ordered Sc0.5Al0.5N (space group #166), compare: mixture; PBE; PBE band gap: 0.80 eV
LiCu3O4 (space group #223), compare: mixture; PBE; PBE band gap: 0.00 eV
(S4)(PF6)2 (space group C2/m), compare: mixture; PBE; PBE band gap: 2.35 eV
YPt2Pb (space group #194), compare: mixture; PBE; PBE band gap: 0.00 eV
kesterite Na2ZnSnS4, compare: mixture; PBE; PBE band gap: 1.99 eV [lab value: band gap 3.1 eV (tetragonal)]
ZrNH (space group F-43m), compare: mixture; PBE; PBE band gap: 1.72 eV
ordered W0.8Mo0.2C (space group #187), compare: mixture; PBE; PBE band gap: 0.00 eV
La3Au3Sb4 (space group #220), compare: mixture; PBE; PBE band gap: 0.59 eV [lab value: band gap 0.15 eV (polycrystal, optical reflectivity)]
PtBrCl (space group #2), compare: mixture; PBE; PBE band gap: 0.96 eV
Pd3PbBiS2 (space group #166), compare: mixture; PBE; PBE band gap: 0.00 eV
Cs2Li4Mo3O12 (space group #1), compare: elements; PBE; PBE band gap: 4.44 eV
Cu2Mn3O8 (space group #12), compare: mixture; PBE; PBE band gap: 0.14 eV
CuNiO2 (space group #152), compare: mixture; PBE; PBE band gap: 0.00 eV [lab value: CuNiO2 (phase not stated): band gap 2.4 eV (sol-gel film on p-Si)]
Na2ZnO2 (space group #72), compare: structure; PBE; PBE band gap: 1.41 eV
KNi2S3 (space group R-3m), compare: mixture; PBE; PBE band gap: 0.57 eV
TmRu3B2 (space group #191), compare: mixture; PBE (remark: 4f levels left out); PBE band gap: 0.00 eV